{"compound": "KCuThS3", "space_group": "#63", "method": "PBEsol", "calculated E_gap [eV]": 1.91, "experiment": "optical gap 2.95 eV (at an unstated temperature, by optical spectroscopy)"}
{"compound": "KLu2SbTe2", "space_group": "#164", "method": "HSE06", "calculated E_gap [eV]": 0.75}
{"compound": "Hf3TeSe5", "space_group": "#8", "method": "HSE06", "calculated E_gap [eV]": 0.81}
{"compound": "MgBe4SiP2", "space_group": "#166", "method": "HSE06", "calculated E_gap [eV]": 0.43}
{"compound": "spinel Yb2MnSe4", "method": "r²SCAN", "calculated E_gap [eV]": 0.00}
{"compound": "AgBe3S4", "space_group": "#160", "method": "r2SCAN+rVV10", "calculated E_gap [eV]": 0.00}
{"compound": "PtBr2", "space_group": "R-3m", "method": "r2SCAN+rVV10", "calculated E_gap [eV]": 0.73}
{"compound": "H3PO2", "space_group": "Cmc21", "method": "r2SCAN+rVV10", "calculated E_gap [eV]": 5.29}